Calculated properties

## ThAsSe in P4/nmm
PBEsol results
formation energy: -1.46 eV/atom

## SrMg6MnO8 in P4/mmm
r²SCAN+U results
formation energy: -2.69 eV/atom

## Zn2Hg2TeSe3 in C2
r²SCAN+rVV10 results
formation energy: -0.47 eV/atom

## YPt2Si in Pnma
r2SCAN results
formation energy: -1.24 eV/atom

## Bi2Pt3Se2 in I213
r²SCAN+rVV10 results
formation energy: -0.33 eV/atom

## cesium tetraiodozincate in Pnma
r2SCAN results
formation energy: -1.37 eV/atom

## orthorhombic lithium gallium sulfide
r2SCAN results
formation energy: -1.19 eV/atom

## Zr2MgN3 in Pnma
r2SCAN results
formation energy: -1.74 eV/atom

## GaNb5B2 in I4/mcm
r2SCAN results
formation energy: -0.57 eV/atom

## Sn2Bi2Te5 in P-3m1
r²SCAN+rVV10 results
formation energy: -0.28 eV/atom

## InGeSe in R-3m
HSE06 results
formation energy: -0.42 eV/atom

## PdSn4 in Ccce
optB86b-vdW results
formation energy: -0.25 eV/atom
experiment: formation enthalpy = -135 kJ/mol